Calculated properties

Calculations on Pu2InGe in P4/mmm with PET-OMat-S (machine-learned potential) (remark: not the ground state) yield a ΔHf of -0.38 eV atom⁻¹.
Calculations on MoFe5 in P-62m with MACE-MPA-0 (machine-learned potential) (remark: without LO-TO splitting) yield a highest-frequency Γ mode without LO–TO splitting of 170 cm⁻¹.
Calculations on ScAg5 in C2/m with r2SCAN yield a DOS within ~0.2 eV of EF of 0.454 states/eV per atom.
Calculations on Ru5Al2 in R-3m with mBEEF yield a DOS within ~0.2 eV of EF of 0.675 states/eV per atom, a spin polarization around the Fermi energy of -5.75 % and a maximum spin magnetic moment on a single atom of 1.365 μB.
With r2SCAN, we obtain for Nb7Rh6 in R-3m a mean atomic volume of 16.1 Å³/atom.
Calculations on Mo4Cr in I4/m with LDA yield a DOS within ~0.2 eV of EF of 0.708 states/eV per atom.
Calculations on MnS2 in P6_3mc (spin-parallel state) with r2SCAN+rVV10 yield a calculated band-gap energy of 0.24 eV. Experiment gives MnS2 (Pa-3) a band gap of 2.0 eV (approximate value quoted from Zhou et al.).
With TM, we obtain for FeCoPtAu5 in Pmm2 a net spin moment of 0.64 Bohr magnetons per atom.
With BLYP, we obtain for Fe2Co3 in P3m1 a net spin moment of 1.75 Bohr magnetons per atom.
With HSE12s, we obtain for Hf2NiSi2 in C2/m ((001) in-plane biaxial strain of +2.4%) a mean atomic volume of 15.9 Å³/atom.
With HSE06, we obtain for ScCuO3 in Pbcm a calculated lowest direct band-gap energy E_dir of 2.701 eV and a median ħω of optical transitions of 4.975 eV.
Calculations on CaMg2CdTe3Se in P1 with HSE06 yield a ΔHf of -1.08 eV atom⁻¹.